Simulation summary

In the lab, Se (P3221) shows a volume of 27.10 Å³/atom (diffraction). Within PET-OMAD-S+D3(BJ) (machine-learned potential), t-Se is found to have a mean atomic volume of 22 A^3/atom.

Within DFT-PBE, PdNi (space group P-6m2, No. 187) ((10-10) in-plane biaxial strain of -1.5%) is found to have a cell parameter along the c axis of 4.166 Å, a density ρ of 10.36 g/cm3, an average distance from each atom to its closest neighbor of 2.598 Å, a distance from nickel to the closest atom in its first coordination shell of 2.598 Å, a maximum first-shell bond length around nickel of 2.732 Å and an out-of-plane strain ε⊥ for the (10-10) orientation of 1.766 %.

Within DFT-r2SCAN, RuNiSi4 (space group P4/mmm, No. 123) (remark: doubtful: it includes the strain energy of another functional's geometry) is found to have a formation enthalpy of -0.3 eV/atom.

Within DFT-PBEsol, ordered Hf0.25Ti0.75O2 (space group C222, No. 21) ((010) in-plane biaxial strain of +3%) is found to have a mean atomic volume of 12 A^3/atom.

Within PET-OMat-S (machine-learned potential), Cs2LiInCl6 (space group P4/mmm, No. 123) is found to have a formation enthalpy of -1.8 eV/atom.

BN (space group P-6m2, No. 187) was studied in GFN1-xTB (tight binding) (remark: doubtful), where its conduction-band effective mass equals 1.53 m₀.

Within DFT-PBEsol, MgZnH3F (space group Amm2, No. 38) is found to have a calculated minimum direct energy gap of 2.000 eV.

ReSTe (space group P6_3mc, No. 186) was studied in vdW-DF, where its wavenumber of the lowest-lying optical phonon at the Brillouin zone centre (negative if imaginary) equals 13.65 1/cm.

HfZr3V2N6 (space group P-3m1) was studied in WC (remark: doubtful), where its near-Fermi-level density of states (DOS, window half-width ≈ 0.4 eV) equals 0.630 states/eV per atom.

Cu2CdO4 (space group I41/amd) was studied in DFT (LDA), where its direction-averaged hole mass mh (harmonic mean) equals 1.611 m₀.

Within DFT-PBEsol, Cu2CdSnO4 (space group P-3m1, No. 164) (+2.4% shear deformation between [1-100] and [11-20]) is found to have a near-Fermi-level density of states (DOS, window half-width ≈ 0.2 eV) of 0.427 states/eV per atom, a DOS spin polarization near EF of -37.21 %, a largest local magnetic moment (spin contribution) of 0.179 μ_B, an elastic strain energy of 0.907 meV/atom and a σ_shear of 0.820 GPa.

Within DFT-PBEsol, NiFe (space group P-6m2, No. 187) (-1.6% [1-100] uniaxial strain) is found to have a mean transverse normal strain of 0.529 %.

Experiment gives CoPt (P4/mmm) a density of 15.7 g/cm³ (permanent-magnet alloy, 76.7 wt% Pt). Within DFT-PBEsol, CoPt (space group Pm-3m) is found to have a density ρ of 16.10 g/cm3, an average distance from each atom to its closest neighbor of 2.572 Å, a lattice parameter a of 2.970 Å and a minimum distance from Pt to any other atom of 2.572 Å.

Within DFT-PBE, Pb2AlNbO6 (space group P4/mmm, No. 123) is found to have a direction-averaged hole mass mh (harmonic mean) of 0.486 m₀.

Measurements on CdS (F-43m) at ambient pressure find a volume of 24.81 Å³/atom (diffraction). Within DFT-PBE, rock-salt CdS (at p = 3 GPa) is found to have a mean atomic volume of 20 A^3/atom.

Li2MgCo (space group P-42m, No. 111) was studied in DFT-PBE, where its largest local magnetic moment (spin contribution) equals 1.400 μ_B.

Within GW (G0W0@PBE), BaMgFeH6 (space group F-43m, No. 216) is found to have a calculated minimum direct energy gap of 2.160 eV.

ordered Sc0.5Al0.5N (space group P3m1, No. 156) was studied in DFT-PBE, where its wavenumber of the lowest-lying optical phonon at the Brillouin zone centre (negative if imaginary) equals 201.8 1/cm, its mean high-frequency relative permittivity equals 5.877, its n∞ (orientational average) equals 2.424 and its ne − no equals -0.010.

In the lab, Cs2PtCl6 (Fm-3m) shows a volume of 29.35 Å³/atom (diffraction). vacancy-ordered double perovskite Cs2PtCl6 was studied in BLYP, where its mean atomic volume equals 35 A^3/atom.

Cd3F2Br4 (space group I4/mmm, No. 139) was studied in HSE06@PBE, where its calculated VBM–CBM gap equals 3.0 eV.

CdAuAlO4 (space group R3m, No. 160) (in the ZnAuAlO4 lattice) was studied in DFT-PBEsol, where its average distance from each atom to its closest neighbor equals 1.942 Å and its average nearest-neighbor distance at the 4-coordinate Cd site equals 2.097 Å.

A 2D form of TiReS4 (+1.5% in-plane biaxial strain) was studied in rSCAN, where its near-Fermi-level density of states (DOS, window half-width ≈ 0.2 eV) equals 0.243 states/eV per atom.

Al8C4S3O (space group R3m, No. 160) was studied in HSE06@PBE, where its calculated VBM–CBM gap equals 1.3 eV.

Within MS2, TaWCo6 (space group P-6m2, No. 187) (FM) is found to have a calculated VBM–CBM gap of 0.0 eV.